| Compound | Space group | Case | measured | Functional | Calculated E_g (direct) [eV] |
|---|---|---|---|---|---|
| Ba2SiO2S2 | P21/m | (010) surface, 9.1 Å film | - | HSE06 | 4.304 |
| Pb3Se2Te | P-3m1 | (11-20) surface, 4.4 Å film | - | r²SCAN | 1.828 |
| monoclinic silver(I) permanganate (AgMnO4) | P2_1/c, no. 14 | (010) facet, 8.3 Å slab | - | r²SCAN | 0.990 |
| rhombohedral In2Al3P5 | R3m, no. 160 | (11-20) facet, 8.0 Å slab | - | optB88-vdW | 1.687 |
| trigonal Ga3BN2P2 | P3m1, no. 156 | (11-20) facet, 6.7 Å slab | - | HSE06 | 2.079 |
| cubic KBaSb | F-43m, no. 216 | (110) facet, 14.4 Å slab | - | r²SCAN | 1.252 |
| In3AsSSe2 | Pmn21 | (100) surface, 8.2 Å film | - | HISS | 2.295 |
| monoclinic MgCd3Te4 | Cm, no. 8 | (010) facet, 11.5 Å slab | - | HSE06 | 2.499 |
| monoclinic CsZnBr3 | C2/m, no. 12 | - | - | HSEsol | 4.922 |
| ε-indium(II) selenide | - | two-dimensional crystal, layer count 2 | InSe (P-6m2): optical gap = 1.9 eV (film, 2 layers, 300 K, photoluminescence) | HSE06@PBE | 1.738 |
| tetragonal FrK2NbO4 | I-42m, no. 121 | - | - | r²SCAN | 4.257 |
| monoclinic InAlTe3 | Cc, no. 9 | - | - | N12-SX | 1.903 |